Calculated properties

Crystal	Symmetry	experimental value	Method	Bulk modulus [GPa]
orthorhombic MgSe (magnesium selenide)	No. 59	MgSe (Fm-3m): bulk modulus 62.8 GPa (powder, energy-dispersive X-ray diffraction under pressure)	r2SCAN	34
VWRhPd	Pmmm	-	r2SCAN	267
NaAgCdSnO4	I-4	-	SevenNet-l3i5 (machine-learned potential)	69
tetragonal HfGeN₂O	No. 107	-	PBEsol	149
InAl3P3As	Pmm2	-	PET-OMAD-S (machine-learned potential)	74
tetragonal AlNiRuTi	No. 99	-	PET-OMAD-S (machine-learned potential)	182
Mg4TeSe3	P63mc	-	PET-OMat-S (machine-learned potential)	41
tetragonal GaNi₂Ti₃	No. 123	-	PBEsol	150